{"compound": "monoclinic Mo3FeN4", "space_group": "P2/m", "system": "+1.5% uniaxial strain along [010]", "method": "PBE", "theoretical VBM–CBM gap [eV]": 0.00}
{"compound": "orthorhombic KNbO3", "system": "+1% uniaxial strain along [100]", "method": "PBE", "cell parameter a [Å]": 4.024, "unit-cell parameter b [Å]": 5.767, "c [Å]": 5.798, "ρ [g cm⁻³]": 4.443, "nearest-neighbor distance averaged over all atoms [Å]": 2.084, "minimum first-shell distance around O [Å]": 1.875, "experiment": "KNbO3 (orthorhombic perovskite, Amm2): a = 3.971, b = 5.693, c = 5.713 Å (ceramic, 300 K, Amm2 setting, X-ray diffraction, on the paper's own axes); unstrained KNbO3 (Amm2): density = 4.64 g/cm³ (298 K)"}
{"compound": "Y2ScInN4", "space_group": "Pmmm", "method": "PBE", "remark": "without LO-TO splitting", "highest optical phonon frequency at Γ [1/cm]": 573}
{"compound": "Ga3P2As", "space_group": "P3m1", "method": "PBEsol", "cell parameter a [Å]": 3.896, "c [Å]": 9.544, "ρ [g cm⁻³]": 4.580, "nearest-neighbor distance averaged over all atoms [Å]": 2.367, "minimum first-shell distance around P [Å]": 2.351, "longest P–neighbour distance in the first coordination sphere [Å]": 2.375}
{"compound": "orthorhombic In4NAs3", "space_group": "Pmm2", "system": "+2% biaxial strain in the (010) plane", "method": "LDA", "theoretical VBM–CBM gap [eV]": 0.00}
{"compound": "tetragonal Pt2NI", "space_group": "P-4m2", "method": "PET-OMAD-S (machine-learned potential)", "remark": "doubtful: it relaxed to a cell whose proportions differ from the given one's by over 8%", "G_Hill [GPa]": 10.25, "Hill-averaged Young's modulus [GPa]": 29.75, "stiffness matrix element C11 [GPa]": 114.6, "stiffness matrix element C12 [GPa]": 77.25, "stiffness matrix element C13 [GPa]": 115.7, "stiffness matrix element C33 [GPa]": 189.9}
{"compound": "orthorhombic SnTeO4", "space_group": "Cmmm", "method": "LDA", "theoretical E_g (direct) [eV]": 1.745}
{"compound": "Sr3Hf2SnO9", "space_group": "P-3m1", "system": "+0.8% biaxial strain in the (0001) plane", "method": "PBEsol", "average electron effective mass [mₑ]": 0.37}
{"compound": "Cu2CdSnO4", "space_group": "P-3m1", "method": "r2SCAN", "cell parameter a [Å]": 3.409, "c [Å]": 11.54, "ρ [g cm⁻³]": 6.033, "nearest-neighbor distance averaged over all atoms [Å]": 1.907, "minimum first-shell distance around Sn [Å]": 2.204, "longest Sn–neighbour distance in the first coordination sphere [Å]": 2.204}
{"compound": "trigonal MgSiN2", "space_group": "P3m1", "system": "+1.5% biaxial strain in the (0001) plane, other dimensions held", "method": "RPBE", "remark": "doubtful", "ε_s": 10.5, "experiment": "unstrained MgSiN2 (Pna21): static permittivity = 9.5 (powder)"}
{"compound": "rhombohedral SiGe", "space_group": "R-3m", "system": "+1% biaxial strain in the (0001) plane", "method": "PBE", "theoretical VBM–CBM gap [eV]": 0.42, "experiment": "Si0.5Ge0.5 (alloy, amorphous): optical gap = 1.45 eV (film, hydrogenated a-Si,Ge:H, about 50 at.% Ge, glow discharge, Tauc plot)"}
{"compound": "cubic TbCd2Ga", "space_group": "Fm-3m", "method": "MACE-MPA-0 (machine-learned potential)", "remark": "without LO-TO splitting", "highest optical phonon frequency at Γ [1/cm]": 129}
{"compound": "orthorhombic Sn2SiGeO8", "space_group": "Imm2", "method": "HSE03", "theoretical VBM–CBM gap [eV]": 3.37}
{"compound": "monoclinic Cd6S2SeTe3", "space_group": "Cm", "method": "PET-MAD-S 1.6 (machine-learned potential)", "bulk modulus K [GPa]": 45}
{"compound": "hexagonal CdSc2PbO6", "space_group": "P-6m2", "system": "on the lattice of ZnSc2PbO6", "method": "PBE", "theoretical VBM–CBM gap [eV]": 0.00}
{"compound": "SnZr2WS8", "space_group": "P3m1", "method": "GFN1-xTB (tight binding)", "remark": "doubtful: it relaxed to a cell whose proportions differ from the given one's by over 8%", "stiffness matrix element C33 [GPa]": 71.06, "stiffness matrix element C44 [GPa]": 5.80}